trigonal Cd<sub>2</sub>HgZn<sub>3</sub>Se<sub>6</sub> [P3m1, No. 156], Sb at the Cd position (site 2 of 2), 25% Sb doping by r2SCAN → lattice constant a 4.123 Å, lattice constant c 21.31 Å, mean distance from the doped site to its 4 nearest neighbours 2.922 Å, change in volume per atom 1.233 %
hexagonal Gd<sub>2</sub>Tl [P6<sub>3</sub>/mmc, No. 194] by PBEsol → lattice constant a 5.367 Å, lattice constant c 6.662 Å, density 10.37 g/cm³, mean distance to the nearest neighbour 3.176 Å, shortest distance between two atoms 3.099 Å [expt.: a = 5.399, c = 6.735 Å (diffraction)]
tetragonal AgBiSTe [P4/nmm, No. 129] by r2SCAN → lattice constant a 4.614 Å, lattice constant c 9.715 Å
rhombohedral ordered In<sub>0.25</sub>Ga<sub>0.75</sub>As<sub>0.75</sub>Sb<sub>0.25</sub> [R3m, No. 160], Si at the Ga position (site 1 of 3), 1 out of 12 by r2SCAN → lattice constant a 4.175 Å, lattice constant c 41.01 Å, mean distance from the doped site to its 4 nearest neighbours 2.506 Å, change in volume per atom 0.381 %